Calculated properties

Fe6GaSi [P4/mmm], at a pressure of 10 GPa by PBEsol -> length of lattice vector a 3.533 Å, cell parameter along the c axis 7.046 Å, mass density 8.174 g/cc, mean nearest-neighbour distance 2.475 Å, mean distance d_avg of the 12 nearest atoms from the Si site 2.478 Å
NbW2MoSe8 [Imm2], at a pressure of 3 GPa by PBE+D3(BJ) -> length of lattice vector a 3.283 Å, unit cell dimension b 24.52 Å, cell parameter along the c axis 5.690 Å, mass density 8.613 g/cc, mean nearest-neighbour distance 2.530 Å, shortest Nb–X distance (X in the first shell) 2.551 Å
ZrTaWN3 [P3m1] by r2SCAN -> length of lattice vector a 3.140 Å, cell parameter along the c axis 7.674 Å, mass density 12.62 g/cc, mean nearest-neighbour distance 2.189 Å, shortest W–X distance (X in the first shell) 2.154 Å, d_max from W to its first coordination shell 2.231 Å
Cr3Ge [Pm-3n] by PBEsol -> length of lattice vector a 4.528 Å, mass density 8.177 g/cc, mean nearest-neighbour distance 2.331 Å, shortest Ge–X distance (X in the first shell) 2.531 Å, d_max from Ge to its first coordination shell 2.531 Å; vs observed: a = 4.61 Å (cubic), density 7.28 g/cm³ (cubic)
Ag2Cu3NiIn2 [R3m], at a pressure of 3 GPa by PBE -> length of lattice vector a 4.413 Å, cell parameter along the c axis 21.88 Å, mass density 9.377 g/cc, mean nearest-neighbour distance 2.620 Å, mean first-shell distance at the In site 2.795 Å
WS3 (tungsten trisulfide) [P4/nmm], at a pressure of 6 GPa by PBE+D3(BJ) -> length of lattice vector a 6.431 Å, cell parameter along the c axis 4.593 Å, mass density 4.896 g/cc, mean nearest-neighbour distance 2.239 Å, shortest W–X distance (X in the first shell) 2.190 Å, d_max from W to its first coordination shell 2.288 Å
Li4Cr2O5 [Fddd] by PBE+U -> length of lattice vector a 5.755 Å, unit cell dimension b 8.521 Å, cell parameter along the c axis 18.16 Å
Bi2O2Se [I4/mmm], -1.6% biaxial strain in the (001) plane by PBEsol -> length of lattice vector a 3.812 Å, cell parameter along the c axis 12.30 Å, mass density 9.828 g/cc, mean nearest-neighbour distance 2.489 Å, shortest Bi–X distance (X in the first shell) 2.303 Å, d_max from Bi to its first coordination shell 2.303 Å; vs observed: unstrained Bi2O2Se (tetragonal layered, I4/mmm): a = 3.88, c = 12.16 Å
LaCoAl4 [Pmma], -1.6% [001] uniaxial strain by PBEsol -> length of lattice vector a 7.650 Å, unit cell dimension b 4.042 Å, cell parameter along the c axis 6.813 Å, mass density 4.820 g/cc, mean nearest-neighbour distance 2.528 Å, shortest Co–X distance (X in the first shell) 2.288 Å; vs observed: LaCoAl4 (Pmma): a = 7.701, b = 4.082, c = 7.023 Å (diffraction, on the paper's own axes); unstrained LaCoAl4 (orthorhombic, Pmma): density 4.61 g/cm³
HfSiO4 [I-4m2], -0.75% biaxial strain in the (001) plane by LDA -> length of lattice vector a 3.654 Å, cell parameter along the c axis 9.811 Å, mass density 6.859 g/cc, mean nearest-neighbour distance 1.814 Å, shortest Si–X distance (X in the first shell) 1.741 Å, d_max from Si to its first coordination shell 1.851 Å; vs observed: unstrained HfSiO4 (hafnon, I41/amd): density 6.97 g/cm³ (calculated from X-ray cell, synthetic)
YNbO4 (yttrium niobate) [P21] by PBE -> length of lattice vector a 5.243 Å, unit cell dimension b 5.221 Å, cell parameter along the c axis 5.428 Å, mass density 5.552 g/cc, mean nearest-neighbour distance 2.018 Å, interaxial angle β in the conventional cell 98.31 °; vs observed: YNbO4 (β-fergusonite, C2/c): density 5.57 g/cm³ (calculated from cell)
Sc3HfV6Si6 [Amm2] by PBE -> length of lattice vector a 5.031 Å, unit cell dimension b 13.17 Å, cell parameter along the c axis 7.366 Å
trirutile-type magnesium tantalate, at a pressure of 4 GPa by PBEsol -> length of lattice vector a 4.692 Å, cell parameter along the c axis 9.136 Å, mass density 7.962 g/cc, mean nearest-neighbour distance 1.983 Å, shortest Ta–X distance (X in the first shell) 1.969 Å, d_max from Ta to its first coordination shell 1.989 Å; vs observed: MgTa2O6 (tri-rutile, P42/mnm) at ambient pressure: a = 4.719, c = 9.2 Å (powder, diffraction)
Hf4TaC5 [R-3m] by PBEsol -> length of lattice vector a 3.232 Å, cell parameter along the c axis 39.65 Å, mass density 13.26 g/cc, mean nearest-neighbour distance 2.273 Å
NbWMo2Se8 [P3m1], at 8 GPa by PBE+D3(BJ) -> length of lattice vector a 3.229 Å, cell parameter along the c axis 23.94 Å, mass density 8.453 g/cc, mean nearest-neighbour distance 2.513 Å, shortest Se–X distance (X in the first shell) 2.501 Å, d_max from Se to its first coordination shell 2.539 Å
Ba2LaCu3O7 [Pmmm], +1.5% biaxial strain in the (001) plane by r2SCAN -> length of lattice vector a 3.939 Å, unit cell dimension b 3.985 Å, cell parameter along the c axis 11.62 Å, mass density 6.521 g/cc, mean nearest-neighbour distance 2.126 Å, shortest Ba–X distance (X in the first shell) 2.811 Å; vs observed: Ba2LaCu3O7 (La-123 structure, Pmmm): a = 3.923, c = 11.782 Å (X-ray diffraction, on the paper's own axes)